Calculated properties

rock salt CaTe, 2 GPa
functional: HSE06 hybrid DFT
theoretical smallest direct gap: 3.458 eV

Sc2GaN3 (space group I4/mmm), uniaxial [001] strain of -1.5%
functional: mBJ
theoretical smallest direct gap: 1.497 eV

RbO3I (space group R3m)
functional: DFT (PBEsol)
theoretical smallest direct gap: 2.417 eV
observed: optical gap = 4.0 eV (at an unstated temperature)

InGaAs2 (space group P-4m2), on the lattice of InGaP2
functional: DFT-LDA
theoretical smallest direct gap: 0.493 eV
observed: unstrained Ga0.5In0.5As (alloy, F-43m): band gap = 0.81 eV

galena (PbS), 3 GPa
functional: LAK
theoretical smallest direct gap: 1.095 eV
observed: PbS (rocksalt, Fm-3m) at ambient pressure: smallest direct gap = 0.41 eV (300 K, direct)

zinc blende BP, strained +2.25% in shear between [110] and [001]
functional: GW (G₀W₀@PBE)
theoretical smallest direct gap: 4.023 eV
observed: BP (F-43m): smallest direct gap = 4.25 eV (film, photo- and electroreflectance)

brucite MgH2O2 (space group P-3m1), +3.6% shear strain between [11-20] and [1-100]
functional: PBE0@PBE
theoretical smallest direct gap: 7.210 eV

InAl2N3 (space group I-4m2)
functional: HSE06@PBE
theoretical smallest direct gap: 2.910 eV

hafnon (HfSiO4), 6 GPa
functional: HSE06@PBE
theoretical smallest direct gap: 7.982 eV

GaAl2Sb3 (space group I-4m2)
functional: RPBE
theoretical smallest direct gap: 0.821 eV

LiGaO2 (space group I41/amd), on the lattice of LiInO2
functional: r2SCAN meta-GGA
theoretical smallest direct gap: 2.789 eV
observed: unstrained LiGaO2 (orthorhombic, Pna21): band gap = 5.6 eV

BeZnS2 (space group R3m), +0.5% uniaxial strain along [0001]
functional: HSE06@PBE
theoretical smallest direct gap: 4.500 eV